Calculated properties

* CuAl3P2S2 [P-4m2]: PBEsol (remark: without LO-TO splitting) highest zone-center phonon frequency 476 cm-1
* BiNiLaBaO₆ [Cm, No. 8]: CHGNet 0.3.0 (machine-learned potential) lowest optical phonon at the zone centre (negative if imaginary) -133.8 cm⁻¹
* Li₅HCl₄ [I4/mmm, No. 139], -1% axial strain in the [110] direction: r²SCAN energy relative to the unstrained cell 0.381 meV/atom, uniaxial stress, positive in tension -0.590 GPa
* PtWGe [Pnma, No. 62]: HSE06 (remark: doubtful: the cell's symmetry or starting geometry may have kept it from a lower structure) formation energy 0.0 eV/atom
* C₃H₆S [P2₁/c, No. 14]: rVV10 volume 10 Å³/atom
* AuCa₂O₂I [R3̄m, No. 166]: PBEsol hole mass (harmonic mean over directions) 0.536 m_e, shear modulus (Hill average) 23.06 GPa, Young's modulus (Hill average) 61.11 GPa, elastic constant C11 98.35 GPa, elastic constant C12 46.22 GPa
* Sr2AuAsO6 [C2/m], +1.5% biaxial strain in the (010) plane: PBEsol volume 13 Å³/atom
* Rh₃Ti [Pm3̄m, No. 221], +3.6% shear deformation between [110] and [001]: LDA computed band gap 0.0 eV; vs expt.: unstrained Rh3Ti (Pm-3m): band gap 0 eV (a metal, no gap)
* C₆H₆O₇ [P2₁2₁2₁, No. 19], pressure: 2 GPa: r2SCAN+D3(BJ) longest distance from O to its first shell of neighbours 1.423 Å, change in volume -7.457 %
* Ga6AlN3Sb4 [Imm2]: PET-OMAD-S (machine-learned potential) volume 20 Å³/atom
* HgSrAs [P6̄m2, No. 187]: r²SCAN density of states within about 0.2 eV of the Fermi level 0.663 states/eV per atom, mean Fermi velocity 4.786 10⁵ m/s
* BaCu2Se2 [Pnma], +2.4% biaxial strain in the (001) plane: HSE06 computed band gap 1.7 eV; vs expt.: unstrained BaCu2Se2 (Pnma): band gap 1.63 eV (diffuse reflectance)
* Nb3Pd4Si4 [Immm]: OFR2 density of states within about 0.4 eV of the Fermi level 0.571 states/eV per atom
* PdIr₃Ce₂Si₄ [P4̄m2, No. 115], pressure: 5 GPa: r²SCAN spin polarisation near the Fermi level 29.30 %, largest spin moment on one atom 0.635 μB
* PbSiTeO6 [P-6c2]: r²SCAN elastic constant C13 63.84 GPa, elastic constant C33 151.5 GPa, elastic constant C44 36.40 GPa, Poisson's ratio (Hill average) 0.310, longitudinal speed of sound in a polycrystal 5.562 km/s, transverse speed of sound in a polycrystal 2.919 km/s
* Zr₃S₃Se₂Te [P3m1, No. 156], -1.6% (0001) biaxial strain: rev-vdW-DF2 density of states within about 0.2 eV of the Fermi level 0.231 states/eV per atom, energy relative to the unstrained cell 5.642 meV/atom, mean in-plane stress, positive in tension -2.226 GPa
* Sr3TiAl2O9 [P-3m1]: GAM volume 12 Å³/atom
* Ru₂BaGe₂ [Fddd, No. 70], pressure: 6 GPa: SevenNet-l3i5 (machine-learned potential) volume 21 Å³/atom
* SnNi3S4 [P-43m]: r²SCAN density 5.067 g/cm³, mean distance to the nearest neighbour 2.346 Å, lattice constant a 5.176 Å, mean distance from the Sn site to its 4 nearest neighbours 2.471 Å
* Ga₁₂Zr [Fm3̄m, No. 225]: PBEsol (remark: without LO-TO splitting) highest zone-center phonon frequency 320 cm-1
* alpha-PbO [P4/nmm], +6.75% shear strain between [100] and [001]: TASK computed smallest direct gap 3.572 eV; vs expt.: unstrained PbO (P4/nmm): smallest direct gap 2.84 eV (300 K, optical absorption)
* NaH₂I [P2₁/m, No. 11]: rev-vdW-DF2 formation energy -0.7 eV/atom
* CrSeBr [C2/m, No. 12]: rVV10 volume 24 Å³/atom
* CsCuC2 [P4/mmm]: r²SCAN formation energy 0.2 eV/atom